First-principles data

With HISS, we obtain for a neutral Sr-site vacancy in SrAuZnSi2 (space group I-4m2) (25-atom cell) a D(E) averaged from about 0.4 eV below to about 0.4 eV above EF of 0.224 states/eV per atom.
With HSE12s, we obtain for N replacing O (next to 2 Ta) in Ba2FeTaO6 (space group P4/mmm) (1 in 24) (remark: not the ground state) a D(E) averaged from about 0.4 eV below to about 0.4 eV above EF of 0.066 states/eV per atom, a spin polarisation near the Fermi level of 46.20 % and a maximum atom-resolved spin moment of 4.220 μ_B.
Calculations on a neutral H interstitial in Ir2Ga (space group P2/m) (24-atom cell) with AM05 yield a D(E) averaged from about 0.4 eV below to about 0.4 eV above EF of 0.530 states/eV per atom.
With WC, we obtain for the neutral C interstitial in Y3Au2Ag3 (space group P31m) (24-atom cell) a D(E) averaged from about 0.4 eV below to about 0.4 eV above EF of 0.560 states/eV per atom.
Experimentally, YMn2Si2 (I4/mmm) has an ordered moment of 2.4 μB (for Mn, 80 K, neutron powder diffraction). Calculations on YMn2Si2 (space group I4/mmm) with DFT-LDA yield a D(E) averaged from about 0.4 eV below to about 0.4 eV above EF of 0.673 states/eV per atom, a spin polarisation near the Fermi level of -3.88 % and a maximum atom-resolved spin moment of 1.750 μ_B.
Calculations on Al replacing B in BaPt4B4 (space group I4/m) (1 in 12) with GGA-PBEsol yield a D(E) averaged from about 0.4 eV below to about 0.4 eV above EF of 0.255 states/eV per atom.
Calculations on a neutral Cu-site vacancy (site 3 of 3) in RuCu3Al6 (space group P3m1) (30-atom cell) with MS-PBEl yield a D(E) averaged from about 0.4 eV below to about 0.4 eV above EF of 0.249 states/eV per atom.
With r²SCAN-L, we obtain for Co replacing Ni in NiAl7 (space group Fm-3m) (1 in 4) (remark: doubtful) a D(E) averaged from about 0.4 eV below to about 0.4 eV above EF of 0.438 states/eV per atom.
Calculations on Pb replacing Nb in NbMoN (space group P3m1) (1 in 9) with DFT-LDA yield a D(E) averaged from about 0.4 eV below to about 0.4 eV above EF of 0.636 states/eV per atom.
Calculations on Zn substituting for Au in Ni2AuSn4 (space group R-3m) (1 in 4) with HSE yield a D(E) averaged from about 0.4 eV below to about 0.4 eV above EF of 0.310 states/eV per atom.
Calculations on Mg2LaPt2 (space group P2/m) with GGA-PBEsol yield a D(E) averaged from about 0.4 eV below to about 0.4 eV above EF of 0.530 states/eV per atom.
Calculations on a neutral N vacancy in Ca2IrCuN (space group P4/mmm) (30-atom cell) with r²SCAN+SOC yield a D(E) averaged from about 0.4 eV below to about 0.4 eV above EF of 0.371 states/eV per atom.
With GGA-PBEsol, we obtain for Zr replacing Sc in ScFe2CP (space group Cmcm) (1 in 6) a D(E) averaged from about 0.4 eV below to about 0.4 eV above EF of 0.553 states/eV per atom.
Calculations on Ba5Pt2In (space group Fmmm) with OFR2 yield a D(E) averaged from about 0.4 eV below to about 0.4 eV above EF of 0.763 states/eV per atom.
With r²SCAN, we obtain for Zr replacing Hf (site 1 of 3) in Hf6TiN7 (space group I4/mmm) (8.33% Zr) a D(E) averaged from about 0.4 eV below to about 0.4 eV above EF of 0.328 states/eV per atom.
Calculations on Sb replacing S (site 7 of 7) in Mo3VS7Te (space group Pm) (1 in 14) with r²SCAN+D3(BJ) yield a D(E) averaged from about 0.4 eV below to about 0.4 eV above EF of 0.332 states/eV per atom.
With WC, we obtain for Pb replacing Al (next to 6 Al and 6 Co) in Co2Al5 (space group P6_3/mmc) (1 in 20) a D(E) averaged from about 0.4 eV below to about 0.4 eV above EF of 0.313 states/eV per atom.
With r²SCAN+D3(BJ), we obtain for Sb substituting for Se (next to 2 Ta and 1 Zr) in Zr2TaSe6 (space group P-1) (1 in 24) a D(E) averaged from about 0.4 eV below to about 0.4 eV above EF of 0.300 states/eV per atom.
Calculations on F replacing O (site 3 of 3) in Ba2YFe3O8 (space group P4/mmm) (6.25% F) with HISS (remark: not the ground state) yield a D(E) averaged from about 0.4 eV below to about 0.4 eV above EF of 0.048 states/eV per atom, a spin polarisation near the Fermi level of -96.66 %, a total magnetic moment per cell of 29 μ_B and a maximum atom-resolved spin moment of 4.197 μ_B.
With GGA-PBEsol, we obtain for a neutral Mo-on-Pd antisite (site 2 of 2) in MoPd3 (space group I4/mmm) (36-atom cell) a D(E) averaged from about 0.4 eV below to about 0.4 eV above EF of 0.833 states/eV per atom.
Calculations on Ga replacing Ge in BaAg2Ge2 (space group I4/mmm) (10% Ga) with vdW-DF3-opt2 yield a D(E) averaged from about 0.4 eV below to about 0.4 eV above EF of 0.391 states/eV per atom.
Calculations on TaNi2Al5 (space group I4/mmm) with r²SCAN+rVV10+SOC yield a D(E) averaged from about 0.4 eV below to about 0.4 eV above EF of 0.288 states/eV per atom.
Calculations on a neutral Pd-on-La antisite in LaPdIn (space group P31m) (27-atom cell) with HSE yield a D(E) averaged from about 0.4 eV below to about 0.4 eV above EF of 0.529 states/eV per atom.
With r²SCAN, we obtain for Zr replacing Ca in Sr2Ca6Ir (space group Fm-3m) (1 in 24) a D(E) averaged from about 0.4 eV below to about 0.4 eV above EF of 0.902 states/eV per atom.